Rb2Cd5As4 (Cmcm): theory against experiment

### Volume
| source | value | notes |
|---|---|---|
| DFT (r2SCAN) | 27.29 Å³/atom | calculated |
| r²SCAN+rVV10 | 26.68 Å³/atom | calculated |
| lab | 26.81 Å³/atom | 200 K, diffraction |